Simulation summary

Calculations on Cd substituting for Al in AlB2As3 in I-4m2 (1 in 9) with LDA yield a theoretical widest gap near the Fermi level of 0.287 eV and a theoretical gap between filled and empty levels of 0.000 eV. With B3PW91, we obtain for CaGe₂O₅ in Pbam a theoretical widest gap near the Fermi level of 5.111 eV and a theoretical gap between filled and empty levels of 5.111 eV. With HSE06, we obtain for Au₃TaSe₄ in P4̄3m a theoretical widest gap near the Fermi level of 1.261 eV and a theoretical gap between filled and empty levels of 1.261 eV. With r2SCAN, we obtain for the Sb_As defect in half-Heusler TiIrAs (1 of 16 replaced) a theoretical widest gap near the Fermi level of 1.143 eV and a theoretical gap between filled and empty levels of 1.143 eV. Calculations on the neutral Al_Y defect (next to 6 O) in YAlCO in R3̄m (32 atoms/cell) with r2SCANh yield a theoretical widest gap near the Fermi level of 1.223 eV and a theoretical gap between filled and empty levels of 1.223 eV. Calculations on SiWO5 in C2/c with HISS yield a theoretical widest gap near the Fermi level of 4.656 eV and a theoretical gap between filled and empty levels of 4.656 eV. Calculations on the Se_I defect (site 1 of 2) in S₄O₁₅I₂ in P1 (Se doping level: 16.7%) with PBE0-1/3 (remark: doubtful) yield a theoretical widest gap near the Fermi level of 3.719 eV. With HISS, we obtain for a neutral Se vacancy (site 1 of 6) in In7GaTe2Se6 in Pm (32-atom cell) a theoretical widest gap near the Fermi level of 0.769 eV and a theoretical gap between filled and empty levels of 0.769 eV. With GW (G0W0@r2SCAN), we obtain for Rb₂RhCo₂S₄ in Fmmm a theoretical widest gap near the Fermi level of 0.792 eV and a theoretical gap between filled and empty levels of 0.792 eV. Calculations on Hg substituting for Ag (site 2 of 2) in NaScAg2Cl6 in R3 (1 in 8) with MS1 yield a theoretical widest gap near the Fermi level of 1.845 eV and a theoretical gap between filled and empty levels of 0.467 eV. With ωB97X, we obtain for Sr2PbO4-type cadmium stannate a theoretical widest gap near the Fermi level of 6.948 eV and a theoretical gap between filled and empty levels of 6.948 eV. With r2SCAN, we obtain for S substituting for O (site 1 of 2) in K2Zn3O4 in C2/c (1 in 16) a theoretical widest gap near the Fermi level of 2.030 eV and a theoretical gap between filled and empty levels of 2.030 eV. Calculations on FeSi₂ (iron disilicide) in Cmce with HSE06 yield a theoretical widest gap near the Fermi level of 1.648 eV and a theoretical gap between filled and empty levels of 1.648 eV. In the lab, FeSi2 (Cmce) shows a band gap of 0.85 eV (β, direct, approximate). Calculations on N substituting for C in CsC2O2 in C2/m (1 in 16) with HSE06 yield a theoretical widest gap near the Fermi level of 2.175 eV, a theoretical gap between filled and empty levels of 2.175 eV, a net spin moment of the cell of 1 μB and a largest spin moment on one atom of 0.203 μB. Calculations on the Nb_Ag defect in chalcopyrite silver indium sulfide (1 of 8 replaced) with r2SCAN (remark: doubtful: the moment doesn't fit the electron count, so bands are partly filled on this k-mesh) yield a theoretical widest gap near the Fermi level of 0.644 eV and a theoretical gap between filled and empty levels of 0.000 eV. Experimentally, undoped AgInS2 (chalcopyrite, I-42d) has a band gap of 1.87 eV (direct). Calculations on stannite-type Cu₂ZnGeTe₄ with WC yield a theoretical widest gap near the Fermi level of 0.331 eV and a theoretical gap between filled and empty levels of 0.000 eV. With HLE16, we obtain for rhombohedral bismuth ferrite a theoretical widest gap near the Fermi level of 1.556 eV and a theoretical gap between filled and empty levels of 1.556 eV. Calculations on the N_O defect (site 2 of 2) in Ca₃RuO₆ in R3̄ (1 of 24 replaced) with PBEsol (remark: doubtful) yield a theoretical widest gap near the Fermi level of 0.390 eV. With r2SCAN, we obtain for Mg₂₄CSe₂₃ in R3 a theoretical widest gap near the Fermi level of 1.693 eV and a theoretical gap between filled and empty levels of 0.000 eV. With HSE06, we obtain for the Fe_Zn defect in ilmenite-type zinc metasilicate (1 of 8 replaced) (remark: doubtful) a theoretical widest gap near the Fermi level of 3.670 eV. Calculations on the Cd_In defect (6-fold site) in Ba₂In₂O₅ (barium indate) in Ima2 (1 of 8 replaced) with vdW-DF-C09 yield a theoretical widest gap near the Fermi level of 0.997 eV and a theoretical gap between filled and empty levels of 0.000 eV. In the lab, Ba2In2O5 (Ima2) shows an optical gap of 2.94 eV (at an unstated temperature, by diffuse reflectance spectroscopy, on a polycrystal). Calculations on the Hf_In defect (site 2 of 2) in In₂Ga₅P₇ in Cm (1 of 4 replaced) with LDA yield a theoretical widest gap near the Fermi level of 0.997 eV and a theoretical gap between filled and empty levels of 0.000 eV. Calculations on the Fe_Mo defect in Hf₂MoO₆ in P1̄ (1 of 4 replaced) with PBEsol yield a theoretical widest gap near the Fermi level of 0.749 eV and a theoretical gap between filled and empty levels of 0.111 eV. With HSE06, we obtain for the neutral Vac_S defect (site 2 of 2) in ordered ZnS₀.₄Se₀.₂Te₀.₄ in R3m (40 atoms/cell) a theoretical widest gap near the Fermi level of 0.922 eV and a theoretical gap between filled and empty levels of 0.922 eV. With HSE06, we obtain for GdInO₃ (gadolinium indate) in P6₃cm a theoretical widest gap near the Fermi level of 3.452 eV, a theoretical gap between filled and empty levels of 3.452 eV and a largest spin moment on one atom of 6.943 μB. Calculations on Ga2Al5As7 in R3m with evGW0@PBEsol yield a theoretical widest gap near the Fermi level of 1.639 eV and a theoretical gap between filled and empty levels of 1.639 eV. With HSE06, we obtain for Cd₃S₂Te in Cm a theoretical widest gap near the Fermi level of 1.479 eV and a theoretical gap between filled and empty levels of 1.479 eV. With evGW0@r2SCAN, we obtain for K₃YV₂O₈ in P3̄m1 a theoretical widest gap near the Fermi level of 6.550 eV and a theoretical gap between filled and empty levels of 6.550 eV. Calculations on In substituting for Pb (site 3 of 3) in Pb5CdS6 in C2/m (1 in 15) with HSE06 yield a theoretical widest gap near the Fermi level of 0.746 eV and a theoretical gap between filled and empty levels of 0.000 eV. With HSE06, we obtain for the Ga_Cd defect in UCdO₄ in R3̄m (1 of 4 replaced) a theoretical widest gap near the Fermi level of 2.333 eV, a theoretical gap between filled and empty levels of 0.000 eV, a net spin moment of the cell of 1 μB and a largest spin moment on one atom of 0.336 μB. With HSE06, we obtain for the Na_Pb defect (site 4 of 4) in Pb₇STe₆ in P1̄ (1 of 14 replaced) a theoretical widest gap near the Fermi level of 1.070 eV and a theoretical gap between filled and empty levels of 0.000 eV. With DSH, we obtain for Pt substituting for Ag in AgNCO in P21/m (1 in 8) a theoretical widest gap near the Fermi level of 2.762 eV, a theoretical gap between filled and empty levels of 2.663 eV, a net spin moment of the cell of 1 μB and a largest spin moment on one atom of 0.397 μB.